crystal	space group	system	functional	remark	result	experiment
rhombohedral LuLaCO	R3m, rhombohedral	(11-20) surface plane, slab thickness = 3.6 Å	revPBE+D3(BJ)	-	ionization energy 2.1 eV	-
monoclinic TaTiSi4	C2/m, monoclinic	-	DFT-r2SCAN	-	density of states within about 0.4 eV of the Fermi level 0.382 states/eV per atom	-
monoclinic GaIn4Sb2As3	Cm, monoclinic	-	MACE-MPA-0+D3(BJ) (machine-learned potential)	-	longitudinal speed of sound in a polycrystal 3.740 km/s; transverse speed of sound in a polycrystal 1.894 km/s; elastic Debye temperature 204.1 K	-
TaNbC2	P-6m2	-	DFT-PBEsol	-	elastic constant C13 144.2 GPa; elastic constant C33 762.1 GPa; elastic constant C44 66.93 GPa	-
corundum-type diindium trioxide	-	(0001) surface plane, slab thickness = 9.7 Å	DFT-r2SCAN	-	electron affinity 4.6 eV	In2O3 (Ia-3): electron affinity = 4.5 eV
monoclinic HgCd4MgS6	Cm, monoclinic	-	DFT-PBEsol	-	energy of formation -0.7 eV/atom	-
germanium(II) telluride (GeTe)	-	(100) slab, about 12 Å thick, with lead in place of the outermost germanium	r²SCAN+rVV10	-	work function 5.5 eV	-
Ga2SeS	R3m	-	HSE06@PBE	-	calculated band gap 1.9 eV	-
hexagonal close-packed zirconium	-	(11-20) surface plane, slab thickness = 4.8 Å	BLYP	-	density of states within about 0.4 eV of the Fermi level 1.700 states/eV per atom	-
LuYOsAg	F-43m	(110) surface, 7.2 Å film	DFT-PBEsol	-	surface energy 1.5 J/m2	-
rutile tin(IV) oxide	P4_2/mnm, tetragonal	(100) surface plane, slab thickness = 9.5 Å	DFT (LDA)	-	calculated band gap 1.5 eV	SnO2 (P42/mnm): band gap = 3.5 eV (n-type electrode)
orthorhombic dicesium telluride (Cs2Te)	Pnma, orthorhombic	-	DFT-PBEsol	-	calculated band gap 1.8 eV	band gap = 3.3 eV
cuprite-type disilver oxide	-	(111) surface plane, slab thickness = 8.0 Å	DFT (LDA)	-	ionization energy 5.4 eV	-
trigonal PtSeTe	P3m1, trigonal	(11-20) surface plane, slab thickness = 9.8 Å	DFT-PBEsol	-	mean distance to the nearest neighbour 2.496 Å; distance between the film's outermost nuclei 7.508 Å; shortest distance between two atoms 2.429 Å	-
tetragonal Ru2LaP2	I4/mmm, tetragonal	(101) surface plane, slab thickness = 11.3 Å	DFT-PBEsol	-	mean distance to the nearest neighbour 2.459 Å; distance between the film's outermost nuclei 10.19 Å; shortest distance between two atoms 2.234 Å	-
PtIn2	-	(111) film, about 15 Å thick, with Al for the outermost In	DFT-PBEsol	-	density of states within about 0.2 eV of the Fermi level 0.405 states/eV per atom	-
orthorhombic manganous sulfide (MnS)	Cmc2_1, orthorhombic	neutral interstitial Mn (Mn_i), supercell size: 32 atoms	DFT-HSE06	doubtful	calculated widest gap near the Fermi level 1.411 eV	-
mitrofanovite Pt3Te4	-	Cl at the Te position (Cl_Te) (site 2 of 2), 1-in-16 replacement	DFT (LDA)	-	density of states within about 0.4 eV of the Fermi level 0.388 states/eV per atom	-
trigonal ZnI2O6	P3, trigonal	two-dimensional crystal, 2-layer	HSE06@PBE	doubtful	electron affinity 1.9 eV	-
orthorhombic Zr3HfO8	Pmm2, orthorhombic	-	RPBE	-	calculated widest gap near the Fermi level 4.135 eV; calculated gap between filled and empty levels 4.135 eV	-
MoPt2-type Ni2V	-	-	DFT-PBEsol	-	lattice constant a 2.502 Å; lattice constant b 3.523 Å; lattice constant c 7.519 Å; density 8.435 g/cm³; mean distance to the nearest neighbour 2.491 Å; shortest distance between two atoms 2.488 Å	a = 2.559, b = 3.549, c = 7.641 Å (diffraction, on the paper's own axes)
monoclinic CdMgI4	P2_1/m, monoclinic	-	PBE+D3	doubtful	hole mass (harmonic mean over directions) 1.472 m_e	-
tetragonal Ru2NbTi	P4/mmm, tetragonal	(110) surface plane, slab thickness = 4.3 Å	DFT-PBE	-	surface energy 2.1 J/m2	-
NiCuAl3	P-3m1	(11-20) surface, 6.1 Å film	DFT-r2SCAN	-	mean distance to the nearest neighbour 2.410 Å; distance between the film's outermost nuclei 4.372 Å; shortest distance between two atoms 2.356 Å	-